DFT results

Measurements on MnS (Fm-3m) find an ordered moment of 4.54 μB (for Mn, at 4.2 K, by neutron diffraction). Calculations on MnS (manganous sulfide) [Cmc2₁] with GGA-PBE yield a largest spin moment on one atom of 4.458 μB.
In experiments on unstrained GdB6 (Pm-3m), the ordered moment is 6.9 μB (for Gd, by neutron diffraction). Calculations on GdB6 [Pm-3m] (on the lattice of LaB6) with GGA-PBE yield a largest spin moment on one atom of 6.594 μB.